First-principles data

compound & symmetry & system & method & remark & result & measured \\
\hline
GeMn$_{3}$Zr$_{2}$ & Ama2, #40 & - & PBE & - & net spin moment 0.00 μB per atom & - \\
HfPtS$_{4}$ & P2/m, #10 & - & PBE+D3(BJ) & - & lowest zone-center optical phonon frequency (negative if imaginary) -83.94 cm-1 & - \\
Ru$_{2}$S$_{2}$SeSn & Pc, #7 & under biaxial strain of -1% in the (010) plane & SevenNet-0+D3(BJ) (machine-learned potential) & - & volume 17.2 Å³ per atom & - \\
Hf$_{5}$N$_{6}$Zr & P$\bar{6}$m2, #187 & (0001) in-plane biaxial strain of -3%, no out-of-plane cell relaxation & PBEsol & - & calculated band gap 0.00 eV & - \\
PSbSiZn & I2$_{1}$2$_{1}$2$_{1}$, #24 & - & HSE06 & - & calculated E$_{g}$^dir 1.062 eV & - \\
rock-salt lead telluride & Fm$\bar{3}$m, #225 & uniaxially strained by +1% along [001] & PET-MAD-S 1.6 (machine-learned potential) & without LO-TO splitting & highest-frequency Γ mode without LO–TO splitting 35 cm-1 & unstrained PbTe (rocksalt, Fm-3m): highest zone-centre phonon 31.46 cm⁻¹ (296 K, inelastic neutron scattering) \\
Mg$_{2}$PdZn & P4/mmm, #123 & - & revPBE & - & volume 17.3 Å³ per atom & - \\
InSn & P6$_{3}$/mmc, #194 & - & revPBE & doubtful: it includes the strain energy of another functional's geometry & enthalpy of formation 0.15 eV/atom & - \\
Cr$_{3}$LiO$_{8}$Y & P3m1, #156 & - & PBE+U & - & enthalpy of formation -2.47 eV/atom & - \\
AlGa$_{5}$N$_{6}$ & Cm, #8 & - & PBEsol & - & volume 11.2 Å³ per atom & - \\
CrFO$_{4}$Te & C2/c, #15 & - & PBE+U & - & volume 14.7 Å³ per atom & - \\
MgO$_{2}$Sn & P4mm, #99 & - & r2SCAN & doubtful & orientationally averaged effective hole mass (harmonic average) 2.833 m_0 & - \\